DFT results

Al3Cs4F13 [P4/mmm, no. 123] by LDA => formation energy -3.54 eV/atom
TiV2O7 [P21/m] by r2SCAN+U => formation energy -2.49 eV/atom
Li6OF4 [R-3m, no. 166] by r2SCAN+rVV10 => formation energy -2.83 eV/atom
PbZrF6 [Fm-3m] by GGA-PBE => computed least direct gap 5.54 eV
Dy2Ba3O6 [R-3c, no. 167] by HSE (remark: 4f moments left out) => magnetic moment 0.00 μB/atom
Sr3BeSiP4 [C2] by HSE => computed band gap 1.77 eV
Li6NBr3 [Fm-3m, no. 225] by r²SCAN => magnetic moment 0.00 μB/atom
Li2PtAl [F-43m] by GGA-PBE => density 7.07 g/cm³, energy above competing phases -71 meV/atom, cohesive energy 3.75 eV/atom, states at Fermi level 0.35 per eV per atom
FeRbF3 [I4/mcm, no. 140] by r²SCAN => density 4.56 g/cm³, energy above competing phases 6 meV/atom, cohesive energy 4.29 eV/atom
CsAuS2 [P4/mbm] by HSE => formation energy -0.62 eV/atom
AgBS3 [Cc, no. 9] by DD-r2SCANH with spin-orbit coupling => excess of the least direct gap over the band gap by DD-r2SCANH 0.20 eV
VP2O7 [P2_1/c, no. 14], element: Li by r2SCAN+U => mean binding energy of Li in the voids 3.07 eV per atom, mean voltage on filling with Li 3.07 V, swelling on filling with Li 8.1 %, Li atoms taken up per formula unit 1, energy above rivals once filled with Li 100 meV per atom
TlCa2AsTe4 [Cm] by r²SCAN => magnetic moment 0.00 μB/atom
ReCr2B [Cmcm, no. 63] by r²SCAN => volume 10.6 Å³/atom
CsVTe2 [I-4m2] by GGA-PBE => formation energy -0.51 eV/atom
LVPF (LiV(PO4)F) [P-1, no. 2] by r²SCAN => largest atomic moment 1.55 μB, magnetisation 0.27 T, lead of parallel spins over the best other order 1 meV per magnetic atom
RbVWBr6 [P3m1] by r2SCAN+U+rVV10 => formation energy -1.12 eV/atom
bismuth orthophosphate (BiPO4) [P4/nbm, no. 125] by r²SCAN => volume 11.8 Å³/atom [experiment: BiPO4 (P21/m): volume 13.44 Å³/atom (diffraction)]
RbMgMnSb2 [P4222] by r²SCAN => formation energy -0.49 eV/atom
Cs2ZnPdF6 [Fm-3m] by r²SCAN => magnetic moment 0.00 μB/atom
Li5Na2F7 [P-1, no. 2] by r2SCAN+rVV10 => bulk modulus 39 GPa
AlLi3Rb2O4 [Ibam, no. 72] by r²SCAN => density 3.55 g/cm³, energy above competing phases -29 meV/atom, cohesive energy 4.34 eV/atom
PbCrO4 [I41/amd] by GGA-PBE => density 5.48 g/cm³, energy above competing phases -93 meV/atom, cohesive energy 4.96 eV/atom [experiment: PbCrO4 (P21/c): cohesive energy 2519.2 kJ/mol, or 4.3516 eV per atom (standard enthalpy of atomisation at 298 K); PbCrO4 (crocoite, P21/c): density 6 g/cm³ (specific gravity)]
SrMnO3 [Pm-3m], double counting: following, kelvin: 600 by PBEsol+DMFT at 600 K, paramagnetic => gap of the paramagnet by DMFT 1.4 eV, paramagnet's largest lasting local moment along one axis by DMFT 2.9 μB, largest instantaneous local moment along one axis by DMFT 3.13 μB [experiment: SrMnO3 (4H hexagonal perovskite, P63/mmc): band gap 2.5 eV (film, UV-Vis transmission)]